Computed values

With HSE, we obtain for Mn$_{2}$VF$_{6}$ [P-31m] an atomic volume of 12.7 Å³ per atom.
With r2SCAN+U, we obtain for Pb2Fe2O5 [I4/mmm] an atomic volume of 17.2 Å³ per atom.
Calculations on Ag$_{2}$CdSe$_{2}$ [P-3m1] with r2SCAN+rVV10 yield an atomic volume of 21.7 Å³ per atom.
Calculations on MnRuIrGa [F-43m] with r²SCAN yield an atomic volume of 13.5 Å³ per atom.
With r²SCAN, we obtain for Rb$_{2}$ZnCo$_{2}$S$_{4}$ [P4$_{2}$/nnm] an atomic volume of 23.0 Å³ per atom.
With r²SCAN, we obtain for SiTe$_{4}$ [P-4] an atomic volume of 36.8 Å³ per atom.
Calculations on Li$_{7}$CuF$_{9}$ [P1] with r²SCAN yield an atomic volume of 9.0 Å³ per atom.
Calculations on CoRuCl$_{6}$ [C2] with r2SCAN+U yield an atomic volume of 24.7 Å³ per atom.
Experimentally, RbNa2AuO2 (Pnnm) has a volume of 18.90 Å³/atom (diffraction). Calculations on RbNa$_{2}$AuO$_{2}$ [Pnnm] with r2SCANh yield an atomic volume of 18.7 Å³ per atom.
With GGA-PBE, we obtain for Mo$_{2}$CrP [I-42m] an atomic volume of 13.8 Å³ per atom.
Calculations on TaCo$_{2}$Be [Fm-3m] with GGA-PBE yield an atomic volume of 11.9 Å³ per atom.
Calculations on TlTaO3 [Fd-3m] with HSE yield an atomic volume of 15.2 Å³ per atom.
With HSE, we obtain for LiLu2NbO6 [Pmn21] an atomic volume of 12.8 Å³ per atom.
With r²SCAN, we obtain for Sc2CuGa3 [I-42d] an atomic volume of 18.6 Å³ per atom.
In experiments on K2NaCrF6 (Fm-3m), the volume is 14.17 Å³/atom (293 K, diffraction). Calculations on K2NaCrF6 [Fm-3m] with r2SCAN+rVV10 yield an atomic volume of 13.7 Å³ per atom.
With r²SCAN, we obtain for U$_{2}$NiC$_{2}$ [I4/mmm] an atomic volume of 14.6 Å³ per atom.
With r2SCAN+D4, we obtain for As$_{4}$OS$_{3}$·H$_{2}$O [P1] an atomic volume of 19.9 Å³ per atom.
Measurements on La2O2Te (I4/mmm) find a volume of 22.26 Å³/atom (diffraction). Calculations on La$_{2}$O$_{2}$Te [I4/mmm] with GGA-PBE yield an atomic volume of 22.6 Å³ per atom.
With r²SCAN, we obtain for NaPbFe$_{2}$O$_{6}$ [P312] an atomic volume of 14.0 Å³ per atom.
With r²SCAN, we obtain for KIn2Bi3 [P-421m] an atomic volume of 34.0 Å³ per atom.
In experiments on AgBiTe2 (P-3m1), the volume is 29.89 Å³/atom (diffraction). Calculations on AgBiTe2 [P4/mmm] with r2SCAN+rVV10 yield an atomic volume of 29.3 Å³ per atom.
Calculations on Li$_{2}$CrTiO$_{4}$ [Imma] with r²SCAN yield an atomic volume of 8.8 Å³ per atom.
With r2SCAN+rVV10, we obtain for CsRb2Bi [Fm-3m] an atomic volume of 45.0 Å³ per atom.
Calculations on KV$_{3}$O$_{5}$ [P-1] with r2SCAN+U yield an atomic volume of 11.8 Å³ per atom.
Calculations on Mn$_{7}$Rh$_{3}$ [I4$_{1}$md] with r²SCAN yield an atomic volume of 14.0 Å³ per atom.
As measured, RhSb3 (Im-3) has a volume of 24.59 Å³/atom (diffraction). Calculations on skutterudite RhSb$_{3}$ with r²SCAN yield an atomic volume of 25.2 Å³ per atom.
Measurements on EuO (Fm-3m) find a volume of 17.01 Å³/atom (diffraction). Calculations on rock-salt EuO with GGA-PBE yield an atomic volume of 16.2 Å³ per atom.
In the lab, VOBr (Pmmn) shows a volume of 17.92 Å³/atom (diffraction). With GGA-PBE, we obtain for VOBr [R-3] an atomic volume of 21.8 Å³ per atom.
With r²SCAN, we obtain for LuMg3 [R-3m] an atomic volume of 24.1 Å³ per atom.
With GGA-PBE, we obtain for Cs5GdS4 [Cmc21] an atomic volume of 45.7 Å³ per atom.
Experiment gives CaF2 (Fm-3m) a volume of 13.50 Å³/atom (100 K, diffraction). With GGA-PBE, we obtain for CaF$_{2}$ [I4$_{1}$/amd] an atomic volume of 18.6 Å³ per atom.
With r²SCAN, we obtain for Gd$_{2}$Bi$_{4}$O$_{9}$ [P4$_{2}$/mcm] an atomic volume of 16.9 Å³ per atom.